DFT results

## B1 calcium polonide
HSE06 results
calculated least direct gap: 2.48 eV
calculated band gap with spin-orbit coupling: 1.21 eV

## Y3Ge6N11 [P4bm, no. 100]
HSE06 results
calculated least direct gap: 4.20 eV

## ScInS3 [P-1, no. 2]
HSE06 results
calculated least direct gap: 2.61 eV

## Ga2AlN3 [Imm2, no. 44]
HSE06 results
calculated least direct gap: 3.77 eV
measured: Ga2AlN3 (alloy, P63mc): band gap = 4.09 eV (film, photoluminescence peak)

## pyrochlore holmium stannate
HSE06 results
remark: 4f levels left out
calculated least direct gap: 4.53 eV

## Mg2Ga2Ti2O9 [Cc, no. 9], spin polarization neglected
r2SCAN+U results
calculated least direct gap: 3.99 eV

## Li6Nb2O7 [P-1, no. 2]
HSE06 results
calculated least direct gap: 1.45 eV

## Ba4VN4 [P-1, no. 2]
r2SCANh results
calculated least direct gap: 0.58 eV
calculated band gap with spin-orbit coupling: 0.49 eV
density: 5.33 g/cm³
energy above competing phases: 27 meV/atom

## Zn3BeO4 [I-42m]
HSE06+D3 results
calculated least direct gap: 3.45 eV
density: 5.51 g/cm³
energy above competing phases: 44 meV/atom

## MnTaO4 [I41md, no. 109]
HSE06 results
calculated least direct gap: 3.20 eV
density: 7.42 g/cm³
energy above competing phases: 16 meV/atom

## SrAlSiN3 [Cc]
HSE06 results
calculated least direct gap: 4.72 eV
calculated band gap with spin-orbit coupling: 4.62 eV
density: 4.20 g/cm³
energy above competing phases: 6 meV/atom
measured: SrAlSiN3 (orthorhombic, Cmc21): density = 4.145 g/cm³ (calculated from X-ray cell)

## silver nitrate [R3m, no. 160]
HSE06 results
calculated least direct gap: 4.25 eV
density: 4.25 g/cm³
energy above competing phases: 27 meV/atom
measured: AgNO3 (Pbca): density = 4.35 g/cm³ (298 K)

## Mg2Ti3O8 [P63mc, no. 186]
r2SCANh results
calculated least direct gap: 4.22 eV
density: 3.78 g/cm³
energy above competing phases: 50 meV/atom

## HgAu2GeTe2Se2 [C2, no. 5]
HSE06+D3 results
calculated least direct gap: 1.75 eV
calculated band gap with spin-orbit coupling: 1.45 eV
density: 8.55 g/cm³
energy above competing phases: 108 meV/atom

## RbSn3As3 [Pnma, no. 62]
HSE06 results
calculated least direct gap: 1.19 eV
calculated band gap with spin-orbit coupling: 0.98 eV

## RbLiSe [P4/nmm]
HSE06 results
calculated least direct gap: 3.45 eV

## ScAsO4 [P2/c], no spin
HSE06 results
calculated least direct gap: 5.19 eV
density: 4.97 g/cm³

## ilmenite zinc metastannate
r2SCAN+rVV10 results
calculated least direct gap: 2.27 eV
measured: band gap = 3.7 eV (powder, optical absorption)

## orthorhombic gallium ferrite
HSE06 results
calculated least direct gap: 3.86 eV
density: 5.54 g/cm³
energy above competing phases: 9 meV/atom
measured: density = 5.53 g/cm³ (orthorhombic, single crystal, X-ray density, Ga(2-x)Fe(x)O3 with x near 1, X-ray diffraction); FeGaO3 (rhombohedral, R3c): band gap = 2.26 eV (film, nanostructure, UV-vis absorption)

## Rb2Pd(IO3)6 [R-3, no. 148]
HSE06 results
calculated least direct gap: 3.25 eV

## Ti3Sn2O10 [Cmm2, no. 35]
HSE06 results
calculated least direct gap: 3.42 eV

## double perovskite Ba2NiMoO6
HSE06 results
calculated least direct gap: 3.74 eV

## Lu4N2S3 [C2/m, no. 12]
HSE06 results
calculated least direct gap: 2.44 eV

## CdGaPS [R3m, no. 160]
r2SCANh results
calculated least direct gap: 2.24 eV
calculated band gap with spin-orbit coupling: 2.22 eV
density: 4.55 g/cm³
energy above competing phases: 41 meV/atom

## wurtzite zinc telluride
HSE06 results
calculated least direct gap: 2.18 eV
calculated band gap with spin-orbit coupling: 1.87 eV
density: 5.51 g/cm³
energy above competing phases: 6 meV/atom
measured: ZnTe (F-43m): density = 5.54 g/cm³ (286 K); ZnTe (P63mc): band gap = 2.3 eV (nanostructure, micro-photoluminescence of single nanowires at room temperature)

## rutile tin dioxide
HSE06 results
calculated least direct gap: 2.92 eV
calculated band gap with spin-orbit coupling: 2.92 eV
measured: band gap = 3.6 eV (300 K, optical), band gap = 3.6 eV (bulk)

## samarium oxide [Immm, no. 71]
HSE06 results
remark: 4f levels left out
calculated least direct gap: 4.91 eV
calculated band gap with spin-orbit coupling: 4.65 eV
measured: Sm2O3 (cubic, Ia-3): band gap = 5.0 eV

## MgHgSi2As4 [I-4]
HSE06 results
calculated least direct gap: 1.49 eV
calculated band gap with spin-orbit coupling: 1.42 eV

## Ga2Al4O9 [P-3c1, no. 165]
HSE06 results
calculated least direct gap: 6.68 eV
calculated band gap with spin-orbit coupling: 6.62 eV

## MgHg2ZnTe4 [I-4, no. 82]
HSE06 results
calculated least direct gap: 1.33 eV

## Ca3BeON2 [P4/mmm, no. 123]
HSE06 results
calculated least direct gap: 2.38 eV
density: 2.89 g/cm³
energy above competing phases: 10 meV/atom

## Si3TeS2 [P3m1, no. 156]
HSE06 results
calculated least direct gap: 0.22 eV
calculated band gap with spin-orbit coupling: 0.14 eV